Cs2 Li1 O6 Os1 (space group Cm, monoclinic); DFT (r2SCAN); average volume per atom: 18.0 Å^3/atom
Li3WO3F3 (space group Cm); DFT (r2SCAN); average volume per atom: 10.9 Å^3/atom
Ca5 Mg1 (space group P-62m, hexagonal); DFT (r2SCAN); average volume per atom: 39.0 Å^3/atom
Bi1 Te3 Y1 (space group R3m, rhombohedral); DFT-PBE; average volume per atom: 36.1 Å^3/atom
As1 Ca1 Pt1 Sr1 (space group P4/nmm, tetragonal); DFT-PBE; average volume per atom: 24.4 Å^3/atom
Bi1 F1 O1 (space group P4/nmm, tetragonal); DFT (r2SCAN); average volume per atom: 13.3 Å^3/atom; vs measured: volume = 14.66 Å³/atom (diffraction)
Ca1 Mg2 Si2 (space group P4/mmm, tetragonal), without spin polarization; DFT (r2SCAN); average volume per atom: 21.3 Å^3/atom
Mn3 Pd5 (space group Cmmm, orthorhombic); DFT-PBE; average volume per atom: 14.9 Å^3/atom